DFT results

Formula & Space group & Case & Functional & Remark & Computed band gap [eV] & experiment \\
\hline
orthorhombic InGaAlAs3 (indium gallium aluminum arsenide) & Imm2 & (010) slab, 8.3 Å thick film & HSE06@PBE & - & 1.70 & - \\
GeSi2 & C2/c & (001) surface, 9.7 Å film, hydrogen-capped & BLYP & - & 0.96 & - \\
rhombohedral CsLaNF(11-20) surface & R3m & 3.9 Å thick film & PBE0@PBE & - & 2.50 & - \\
monoclinic Y2ScAlGa4N8 & C2/m & - & r²SCAN & - & 1.82 & - \\
β-Y2Si2O7 & C2/m & (110) surface, 10.7 Å film & PBEsol & - & 4.28 & - \\
CdSe (cadmium selenide) & - & (110) thin film, thickness ~9 Å, S replacing the outermost Se atoms & HSE06@PBE & - & 2.07 & - \\
monoclinic MgCdTe2 (magnesium cadmium telluride) & Cm & - & HSE06@PBE & - & 2.10 & - \\
tetragonal TaBi intermetallic & I4_1md & - & PBEsol & - & 0.00 & - \\
CoNiAlAs & Pmc21 & (010) surface, 17.1 Å film & LDA & - & 0.00 & - \\
monoclinic Sr2ZnWO6 (strontium zinc tungsten oxide) & P2_1/c & - & vdW-DF-C09 & - & 3.01 & - \\
c-Na3SbS4 & - & - & GLLB-SC & - & 3.73 & - \\
MgCdSe2 & I-42d & (110) surface, 4.2 Å film & PBE0@PBE & - & 4.03 & - \\
monoclinic In2As3Sc3N8 & Pm & - & HSE06 & - & 1.36 & - \\
body-centered tetragonal ZnO(100) surface & - & 11.1 Å thick film & PBE & - & 1.04 & bulk ZnO (phase not stated): band gap = 3.2 eV (near room temperature) \\
beta-MgCl2 & - & nanosheet, 1-layer & rSCAN & - & 6.93 & bulk MgCl2 (R-3m): band gap = 9.2 eV \\
monoclinic LiInW2O8 (lithium indium tungsten oxide) & P2 & - & HSE06@PBE & - & 4.65 & - \\
rhombohedral SnSiGe2(11-20) surface & R3m & H-passivated thin film, t = 8.2 Å & PBE & - & 1.04 & - \\
SnSi3 & Pmma & (100) surface, 4.0 Å film, hydrogen-capped & RPBE & - & 1.95 & - \\
monoclinic InGa3Se4 (indium gallium selenide) & P2_1/m & nanosheet, 2-layer & r2SCAN+D3(BJ) & - & 1.79 & - \\
HfPtSi & Pnma & (010) surface, 7.8 Å film & r²SCAN & - & 0.00 & - \\
zinc-blende AlN(110) surface & - & 12.4 Å thick film & r²SCAN & - & 3.24 & bulk AlN (zincblende, F-43m): band gap = 5.34 eV \\
monoclinic CdGeI4 & Pm & nanosheet, 2-layer & HSE06@PBE & doubtful: the step to a band edge, which was taken from another method's bands, may not hold here & 2.65 & - \\
trigonal InYAl2N4 (indium yttrium aluminum nitride) & P3m1 & - & PBE0@PBE & - & 3.12 & - \\
rucklidgeite (PbBi2Te4) & - & nanosheet, 1-layer & HSEsol & - & 1.42 & PbBi2Te4 (R-3m): band gap = 0.23 eV (an indirect gap, at 17 K, by angle-resolved photoemission, on a single crystal) \\
GaAlO3 & R3c & - & HSE06@PBE & - & 5.68 & GaAlO3 (alloy, R-3c): band gap = 6.45 eV (film, XPS energy-loss onset) \\
NbW2 & I4/mmm & - & PBEsol & - & 0.00 & - \\
triclinic InGaP6O18 & P1 & - & HSE06@PBE & - & 6.48 & - \\
InGaSe2 & R3m & sheet, 2 layers & optB88-vdW & - & 1.03 & - \\
tetragonal Ta2Se (tantalum selenide) & P4/nmm & (100) slab, 6.7 Å thick film & r²SCAN & - & 0.00 & bulk Ta2Se (P4/nmm): band gap = 0 eV (a metal, no gap) \\
monoclinic InAlS3 (indium aluminum sulfide) & Cc & - & r²SCAN & - & 2.20 & - \\
tetragonal Na4OBr2(001) surface & I4/mmm & 21.8 Å thick film & HSE06@PBE & - & 3.76 & - \\
2H-WSSe & P63mc & - & WC & - & 0.89 & WSSe (P3m1): optical gap = 1.84 eV (film, 1 layer, photoluminescence band centre) \\